With HSE06, we obtain for orthorhombic Ga3Al2AsSb4 (space group Imm2) (-0.75% strain applied along the [010] axis) a calculated direct band gap of 0.984 eV, an E_strained − E_unstrained of 0.458 meV/atom and an axial stress under uniaxial loading (tensile positive) of -0.707 GPa.

With HSE06, we obtain for rhombohedral CsK2Al3Bi3H3 (space group R3) an ω_max(Γ) of the simulation cell of 1596 1/cm and an energy of mixing ΔE_mix (reference states: CsAlBiH and KAlBiH, both in space group P3m1) of 3.827 meV/atom.

With LDA, we obtain for rhombohedral La2SnTe (lanthanum tin telluride) (space group R-3m) a N(E) within ~0.2 eV of EF of 0.346 states/eV per atom and an average Fermi velocity of 3.486 10⁵ m/s.

Calculations on monoclinic LiScBr4 (lithium scandium bromide) (space group P2/m) with optB88-vdW yield a calculated band gap Eg of 2.19 eV.

Measurements on SO2 (Aea2) at ambient pressure find a volume of 18.45 Å³/atom (143 K, diffraction). Calculations on orthorhombic SO2 (space group Aea2) (P = 3 GPa) with rVV10 yield a volume of 14.8 Å³/atom.

Calculations on Zr2AgAl (space group I4/mmm) with PBEsol (remark: without LO-TO splitting) yield an ω_max(Γ) of 299 1/cm.

With PBEsol, we obtain for rhombohedral LaFe2Si (lanthanum iron silicide) (space group R-3m) a lowest zone-center optical phonon frequency (negative if imaginary) of 81.93 1/cm.

Calculations on tetragonal RbCdP (rubidium cadmium phosphide) (space group P4/nmm) with r2SCAN (remark: without LO-TO splitting) yield an ω_max(Γ) of 247 1/cm.

Calculations on tetragonal CsRbLi2Se2 (cesium rubidium lithium selenide) (space group P4mm) with vdW-DF-cx yield a volume of 27.6 Å³/atom.

With HSE06, we obtain for rhombohedral ordered GaP0.8Sb0.2 (space group R3m) a calculated band gap Eg of 0.64 eV.

Calculations on SrCuAl2Si (space group C2) with r2SCAN yield a ρ_calc of 3.997 g/cc, a nearest-neighbor distance averaged over all atoms of 2.674 angstrom and a mean separation ⟨d⟩ between copper and its 4 closest neighbors of 2.558 angstrom.

With DD-RSH-CAM, we obtain for GaAl3As3Sb (space group Cm) (-0.5% biaxial strain in the (100) plane) a calculated direct band gap of 1.756 eV.

With HSE06, we obtain for tetragonal Ta-Zn-Al compound TaZnAl2 (space group P4/mmm) a calculated band gap Eg of 0.00 eV.

Calculations on trigonal TaPt2SSe5 (space group P3m1) (P = 1 GPa) with r2SCAN+D3(BJ) yield a lowest zone-center optical phonon frequency (negative if imaginary) of 23.76 1/cm.

Calculations on Cd3Mg2SeTe4 (space group I-4m2) with r2SCAN yield a volume of 33.0 Å³/atom.

With LDA, we obtain for orthorhombic KNa2As (potassium sodium arsenide) (space group Pmmn) an E_form of -0.41 eV per atom.

Calculations on tetragonal La-Zn-Ga compound La3Zn2Ga (space group P4/mmm) with r2SCAN yield a N(E) within ~0.4 eV of EF of 0.880 states/eV per atom.

Calculations on tetragonal Sr-Zn-Tl compound Sr4ZnTl (space group P4/mmm) with HSE12s yield a N(E) within ~0.2 eV of EF of 0.738 states/eV per atom, a Hill-averaged shear modulus GH of 14.51 GPa, an E_VRH of 34.24 GPa, a stiffness matrix element C11 of 43.08 GPa, a stiffness matrix element C12 of 3.26 GPa and a stiffness matrix element C13 of 9.80 GPa.

With HSE06, we obtain for trigonal HfPtSSe3 (space group P3m1) (P = 1.5 GPa) a calculated band gap Eg of 0.56 eV.

Calculations on orthorhombic In4AuAs5 (indium gold arsenide) (space group Imm2) with r2SCAN yield an E_form of -0.21 eV per atom.

Calculations on Mg2Pd (space group I4/mcm) with PBEsol (remark: without LO-TO splitting) yield an ω_max(Γ) of 286 1/cm.

With rev-vdW-DF2, we obtain for 2H-WS2 (space group P63/mmc) (+2.25% shear strain between [11-20] and [0001]) a lowest zone-center optical phonon frequency (negative if imaginary) of 21.99 1/cm.

Calculations on cubic La-Au-In compound LaAu4In (space group F-43m) with MACE-MPA-0 (machine-learned potential) yield a Hill-averaged shear modulus GH of 13.76 GPa, an E_VRH of 39.13 GPa, a stiffness matrix element C11 of 94.33 GPa, a stiffness matrix element C12 of 77.45 GPa, a stiffness matrix element C44 of 19.10 GPa and a ν_VRH of 0.421.

Calculations on tetragonal InAuSb2 (indium gold antimonide) (space group P-4m2) with WC yield a calculated band gap Eg of 0.00 eV.